{"compound": "rhombohedral S", "space_group": "R-3", "method": "r2SCAN+D3(BJ)", "volume [Å³ per atom]": 23.1, "expt.": "volume = 24.10 Å³/atom (diffraction)"}